Experiment gives In (I4/mmm) a volume of 26.14 Å³/atom (diffraction). At the LDA level, cubic indium (space group #229) shows a volume of 24.4 Å³ per atom.